{"compound": "NbLiS3", "space_group": "#161", "system": "biaxial ε_∥ = -1.5%, (0001) plane", "method": "r²SCAN", "cell volume per atom [A^3/atom]": 19}
{"compound": "PdK2Cl4", "space_group": "#123", "system": "biaxial ε_∥ = +0.75%, (001) plane", "method": "GGA-PBEsol", "cell volume per atom [A^3/atom]": 29, "experiment": "unstrained PdK2Cl4 (P4/mmm): volume 28.77 Å³/atom (diffraction)"}
{"compound": "CuS", "space_group": "#131", "system": "biaxial ε_∥ = +1%, (001) plane", "method": "revPBE", "cell volume per atom [A^3/atom]": 19, "experiment": "unstrained CuS (P63/mmc): volume 16.82 Å³/atom (55 K, diffraction)"}
{"compound": "PbLi2GeS4", "space_group": "#82", "method": "GGA-PBEsol", "cell volume per atom [A^3/atom]": 24}
{"compound": "TaAlSe4", "space_group": "#187", "system": "1 GPa", "method": "PBE+D3(BJ)", "cell volume per atom [A^3/atom]": 20}
{"compound": "TiGe", "space_group": "#194", "system": "P63/mmc starting geometry", "method": "DFT-LDA", "cell volume per atom [A^3/atom]": 20}
{"compound": "cubic AlLaO3", "method": "DFT-LDA", "cell volume per atom [A^3/atom]": 11, "experiment": "volume 11.08 Å³/atom (diffraction)"}
{"compound": "B31 NiSi", "system": "biaxial ε_∥ = -0.5%, (100) plane", "method": "GGA-PBE", "cell volume per atom [A^3/atom]": 12, "experiment": "unstrained NiSi (Pnma): volume 12.09 Å³/atom (diffraction)"}
{"compound": "LiInTe2", "space_group": "R-3m", "method": "GGA-PBEsol", "cell volume per atom [A^3/atom]": 26}
{"compound": "ordered W0.75Mo0.25S2", "space_group": "#187", "method": "GFN1-xTB (tight binding)", "cell volume per atom [A^3/atom]": 17}
{"compound": "LiPO2", "space_group": "#99", "method": "rev-vdW-DF2", "cell volume per atom [A^3/atom]": 11}
{"compound": "Bi3Cu2Au", "space_group": "#164", "method": "LAK", "cell volume per atom [A^3/atom]": 25}
{"compound": "zinc-blende GaSb", "space_group": "F-43m", "system": "-0.75% biaxial strain in the (110) plane", "method": "GGA-PBE", "cell volume per atom [A^3/atom]": 30}
{"compound": "Pd2Pt3Co5", "space_group": "#10", "system": "(010)-layered antiferromagnetic order", "method": "GGA-PBEsol", "cell volume per atom [A^3/atom]": 13}
{"compound": "rutile GeO2", "system": "biaxial ε_∥ = +1.5%, (001) plane", "method": "PET-OMAD-S (machine-learned potential)", "cell volume per atom [A^3/atom]": 10, "experiment": "unstrained GeO2 (P42/mnm): volume 9.20 Å³/atom (diffraction)"}
{"compound": "CdPt5Cr6Mg3", "space_group": "#160", "method": "GGA-PBE", "cell volume per atom [A^3/atom]": 19}